Computed values

- AgAlAs2P2 [C2], P = 1 GPa: PBEsol (remark: doubtful) mean high-frequency relative permittivity 15.52, directionally averaged long-wavelength refractive index 3.939
- Hf2MoN3 [I4/mmm]: MACE-MPA-0 (machine-learned potential) (remark: without LO-TO splitting) ω_max(Γ) 473 cm^-1
- rhombohedral Bi [R-3m], ε_[1-100] = +1.5%, uniaxial: PBEsol mean atomic volume 34 Å^3/atom; vs lab value: unstrained Bi (R-3m): volume 35.39 Å³/atom (diffraction)
- Ga3P2As [Imm2]: PBEsol transverse sound velocity vt of the polycrystalline aggregate 3.297 km/s, θD from elastic constants 395.2 K
- Si2GeO6 [C2], (001)-plane biaxial strain: -2%: PBEsol (remark: doubtful) directional harmonic mean hole mass ⟨1/mh*⟩⁻¹ 3.844 m_e
- Ga2AlAs2Sb [Imm2], -2.25% uniaxial strain along [100]: GW (G0W0 from PBE) calculated band gap Eg 1.1 eV
- ordered Hf0.5Zr0.5O2 [P-4m2], (110)-plane biaxial strain: -0.5%: GW (G0W0 from PBE) calculated band gap Eg 5.8 eV
- ZnHgBr4, sheet: PBEsol ionization potential 6.7 eV